crystal & space group & case & method & remark & result & experimental value \\
\hline
(111)-oriented cubic Sr2CoH6 surface & Fm-3m & 8.6 Å thick film & DFT (LDA) & doubtful: it includes the strain energy of another functional's geometry & γ_surf 0.73 J m⁻² & - \\
monoclinic CoGe & C2/m & (100) surface, 11.4 Å film & DFT (r2SCAN) & doubtful: it includes the strain energy of another functional's geometry & γ_surf 1.84 J m⁻² & - \\
(010)-oriented FeB-type titanium monosilicide surface & Pnma & 3.6 Å thick film & PW91 & - & computed energy band gap 0.00 eV & bulk TiSi (Pnma): band gap 0 eV (metallic, no gap) \\
rhombohedral InGa4Sb5 & R3m & - & DFT (PBE) & - & ΔHf -0.14 eV per atom & - \\
hexagonal BaPtSb & P-6m2 & neutral V_Sb, 24-atom simulation cell, with respect to the elemental phases & DFT (PBE) & - & E_form 2.63 eV & - \\
MnP-type palladium monosilicide & Pnma & - & optB88-vdW & - & ΔHf -0.40 eV per atom & formation enthalpy -57.7 kJ/mol (298 K) \\
(100)-oriented monoclinic Sr2MgB2O6 surface & C2/m & 12.0 Å thick film & HSE06@PBE & - & computed minimum direct band gap 4.817 eV & bulk Sr2MgB2O6 (C2/m): optical gap 7.21 eV (single crystal, UV cut-off edge in transmission) \\
monoclinic WMoTe4 & Cm & two-dimensional crystal, 1 monolayer & AM05 & doubtful: it includes the strain energy of another functional's geometry & ΔHf -0.09 eV per atom & - \\
(010)-oriented monoclinic TaNbSe3 surface & P2_1/m & 3.4 Å thick film & DFT (PBE) & - & electronic DOS in a window of about ±0.2 eV centered on the Fermi energy 0.776 states/eV per atom & - \\
(110)-oriented D03-ordered triiron aluminide surface & - & 8.1 Å thick film & WC & - & electronic DOS in a window of about ±0.2 eV centered on the Fermi energy 0.999 states/eV per atom; spin polarization near the Fermi level -45.81 %; maximum atom-resolved spin moment 2.494 Bohr magnetons & - \\
(100)-oriented monoclinic MgPb surface & C2/m & 11.0 Å thick film & PET-OMAD-S (machine-learned potential) & - & γ_surf 0.39 J m⁻² & - \\
HfZrVRe3 & P63mc & - & DFT (LDA) & doubtful: it includes the strain energy of another functional's geometry & ΔHf -0.34 eV per atom & - \\